Simulation summary

Calculations on KZnCoH6 [P312] with r2SCAN yield a calculated smallest direct gap of 2.172 eV.

With HSE06, we obtain for BeCd2HgS4 [I-42m, tetragonal] a calculated smallest direct gap of 2.248 eV and a median energy of the optical transitions of 6.981 eV.

Calculations on YAuOS [Cmme, orthorhombic] ((001)-plane biaxial strain: +2%) with r2SCAN (remark: doubtful) yield a hole mass (harmonic mean over directions) of 0.392 m_e.

Calculations on Y6FeO12 [R-3, rhombohedral] with r2SCAN (remark: doubtful: two programs disagree under PBEsol) yield a largest spin moment on one atom of 2.736 μB.

Calculations on Hf4Ni3Zn [P4/mmm] with vdW-DF-cx yield a formation energy of -0.37 eV/atom.

With r2SCAN, we obtain for Ag2In2GaSn3 [C222, orthorhombic] ((100)-plane biaxial strain: -1%) a volume of 23.2 Å³/atom.

Calculations on YScCTe [P63mc] with PBEsol yield an elastic constant C33 of 182.3 GPa, an elastic constant C44 of 72.87 GPa, a Poisson's ratio (Hill average) of 0.255, a longitudinal speed of sound in a polycrystal of 5.537 km/s, a transverse speed of sound in a polycrystal of 3.175 km/s and an elastic Debye temperature of 389.6 K.

Calculations on Cr3Ni2 [P4/mmm, tetragonal] with MEAM (force field) (remark: without LO-TO splitting) yield a highest zone-center phonon frequency of 311 cm-1.

With EAM (force field), we obtain for Au3Cu [Pm-3m, cubic] a volume of 15.3 Å³/atom. In the lab, Au3Cu (Pm-3m) shows a volume of 17.07 Å³/atom (diffraction).

With PBEsol, we obtain for chalcopyrite MgSiP2 [I-42d, tetragonal] (+1% [100] uniaxial strain) a mean electron effective mass of 0.35 m_e.

Calculations on P4S9 [P2_1/c, monoclinic] (-1% [100] uniaxial strain) with LDA yield a calculated band gap of 2.34 eV.

With PBEsol, we obtain for orthorhombic CaVO3 [Pnma, orthorhombic] (at a pressure of 4 GPa) a density of states within about 0.4 eV of the Fermi level of 0.359 states/eV per atom, a spin polarisation near the Fermi level of 11.71 % and a largest spin moment on one atom of 0.174 μB.

Calculations on Sb4As2SeS2 [P-1, triclinic] (C2/m-ordered) with PBEsol yield a volume of 25.6 Å³/atom.

With HSE06, we obtain for Cu2Cr3VS8 [R-3m, rhombohedral] a net magnetic moment of 0.66 μB/atom.

Calculations on YbRuSe3 [Pnma, orthorhombic] with r2SCAN+rVV10 (remark: doubtful: the cells may be in different spin or electronic states, so their differences needn't come from the stated change) yield a density of states within about 0.4 eV of the Fermi level of 2.182 states/eV per atom.

Calculations on RuPtCu2Al2 [Fmm2, orthorhombic] with HSEsol yield a density of states within about 0.2 eV of the Fermi level of 0.342 states/eV per atom.

Calculations on KBa2BiO5 [Immm, orthorhombic] with LDA (remark: doubtful) yield a hole mass (harmonic mean over directions) of 1.728 m_e.

With LDA, we obtain for TaReGe [P-62m, hexagonal] a density of states within about 0.2 eV of the Fermi level of 0.543 states/eV per atom.

Calculations on LiFeSn2O6 [R3] (spins parallel) with r2SCAN yield a calculated band gap of 1.76 eV.

With PBEsol, we obtain for Al6AsS4 [Cmcm] a density of states within about 0.4 eV of the Fermi level of 0.236 states/eV per atom.

With PET-MAD-S 1.6 (machine-learned potential), we obtain for K2LiBi [Cmcm, orthorhombic] a volume of 37.6 Å³/atom.

With PBEsol, we obtain for Al2Ir [I4_1/amd, tetragonal] a formation energy of -0.56 eV/atom.

Calculations on Rh3Ni [R-3m, rhombohedral] with r2SCAN yield a net magnetic moment of 0.28 μB/atom.

Calculations on Co4Au5 [I4/mmm, tetragonal] with EAM (force field) (remark: doubtful: it relaxed to a cell whose proportions differ from the given one's by over 8%) yield a lowest optical phonon at the zone centre (negative if imaginary) of 71.94 cm⁻¹.

Calculations on Rh2Co3 [I4/mmm] (at 2 GPa) with PBEsol yield a lattice constant a of 2.591 Å, a lattice constant c of 17.34 Å, a density of 10.92 g/cm³, a mean distance to the nearest neighbour of 2.476 Å, a shortest distance from Rh to its first shell of neighbours of 2.561 Å and a longest distance from Rh to its first shell of neighbours of 2.661 Å.

Calculations on Si2H7NS [Cc] (-0.75% biaxial strain in the (001) plane) with r2SCAN+rVV10 (remark: doubtful: the cells may differ in a second way, such as a distortion that only some of them made, so their differences needn't come from the stated change) yield a mean electron effective mass of 0.82 m_e.

With AM05, we obtain for ZrFe2Sb [P6_3/mmc, hexagonal] (remark: not the ground state) a formation energy of -0.28 eV/atom.

With N12, we obtain for CoSnH6 [R-3, rhombohedral] a volume of 7.6 Å³/atom.

With evGW@r2SCAN, we obtain for Na2La2SbCl5 [I4/mmm, tetragonal] (at a pressure of 1 GPa) a calculated smallest direct gap of 0.190 eV.

Calculations on InY2Al4N7 [R3m, rhombohedral] with HSE06 yield a calculated smallest direct gap of 2.486 eV.

With PBEsol, we obtain for Ga2Zr6SO [Fm-3m, cubic] a formation energy of -0.93 eV/atom.

Calculations on Ba2HgAs2 [Cmc2_1, orthorhombic] (-2.4% biaxial (001) strain at constant perpendicular cell length) with M08-SO yield a calculated band gap of 1.92 eV.